Simulation summary

Q: What does r²SCAN give for La8Se7 (Fm-3m)?
A: The computed band gap is 0.00 eV.

Task: estimate the an optimally tuned hybrid with spin-orbit coupling result for Cs2TeSe4 (Cmcm).
Answer: computed band gap 1.98 eV

Q: What does PBE0 give for cubic perovskite CsHgF₃?
A: The volume is 19.6 Å³ per atom.
When it is measured, the volume is 19.09 Å³/atom (diffraction).

Task: estimate the r²SCAN result for cubic Hf₄RuPt₆Ga₆ (No. 229).
Answer: formation energy -0.90 eV per atom